Crystal & Space group & System & Method & Result & measured \\
\hline
chalcopyrite copper aluminum diselenide & I-42d & under uniaxial strain of +1.5% in the [110] direction & PET-OMat-S (machine-learned potential) & atomic volume 22.3 Å³/atom & unstrained CuAlSe2 (I-42d): volume = 21.54 Å³/atom (diffraction) \\
Li2InGaSe4 & I-4 & at 4.5 GPa & B3LYP & theoretical bandgap energy 3.29 eV & - \\
orthorhombic PbGe7 & Pmm2 & - & r2SCAN & density of electronic states g(E) within roughly 0.2 eV on either side of the Fermi level 0.042 states/eV per atom & - \\
orthorhombic LaPtGa2Al & Imm2 & - & PBEsol & wavenumber of the lowest-lying optical phonon at the Brillouin zone centre (negative if imaginary) 69.28 cm⁻¹; λ_e-ph 0.498; conduction-electron mean free path at room temperature 6.128 nm & - \\